{"compound": "ordered Zr0.5Ti0.5Ir3", "space_group": "Fm-3m", "system": "under uniaxial strain of -1.6% in the [001] direction", "method": "PET-MAD-S 1.6 (machine-learned potential)", "strain energy per atom [meV per atom]": 3.740, "uniaxial normal stress (compression negative) [GPa]": -4.923}
{"compound": "beta-CsPbBr3", "system": "under uniaxial strain of -1% in the [001] direction", "method": "B3LYP", "theoretical minimum direct band gap [eV]": 3.169}
{"compound": "AlBiSe", "space_group": "Cmc2_1", "method": "rSCAN", "theoretical E_gap [eV]": 0.00}
{"compound": "ordered Al1.25Ga0.75NAs", "space_group": "Cm", "method": "DFT-r2SCAN", "cell volume per atom [Å³ per atom]": 16.6}
{"compound": "V4ZnC2As", "space_group": "P-6m2", "system": "under uniaxial strain of +0.75% in the [11-20] direction", "method": "DFT-r2SCAN", "mean ε_trans [%]": -0.184}
{"compound": "Zr2O", "space_group": "P-3m1", "method": "DFT-PBEsol", "formation energy per atom [eV per atom]": -1.87}
{"compound": "BaCo2H6", "space_group": "P6/mmm", "method": "PBEsol+DMFT", "max. long-lived d moment (PM state) [Bohr magnetons]": 0.636, "maximum instantaneous local moment of a d shell [Bohr magnetons]": 1.476, "mass enhancement m*/m": 2.167}
{"compound": "Cu6V2S4TeSe3", "space_group": "Cm", "system": "-0.5% biaxial strain in the (001) plane", "method": "DFT-PBEsol", "cell volume per atom [Å³ per atom]": 20.3}
{"compound": "AlBr2I", "space_group": "C2/m", "method": "vdW-DF", "cell volume per atom [Å³ per atom]": 32.7}
{"compound": "Ni3Ge4", "space_group": "R-3m", "method": "SevenNet-l3i5 (machine-learned potential)", "remark": "without LO-TO splitting", "highest-frequency Γ mode without LO–TO splitting [cm^-1]": 294}
{"compound": "SnPt2S2Se4", "space_group": "P3m1", "system": "under uniaxial strain of -2.4% in the [1-100] direction", "method": "rev-vdW-DF2", "density of states within about 0.2 eV of the Fermi energy [states/eV per atom]": 0.134, "strain energy per atom [meV per atom]": 4.119, "uniaxial normal stress (compression negative) [GPa]": -2.516}
{"compound": "SrTa4O11", "space_group": "P6_322", "system": "pressurized to 8 GPa", "method": "DFT-HSE06", "cell volume per atom [Å³ per atom]": 12.6, "measured": "SrTa4O11 (P6322) at ambient pressure: volume 13.05 Å³/atom (295 K, diffraction)"}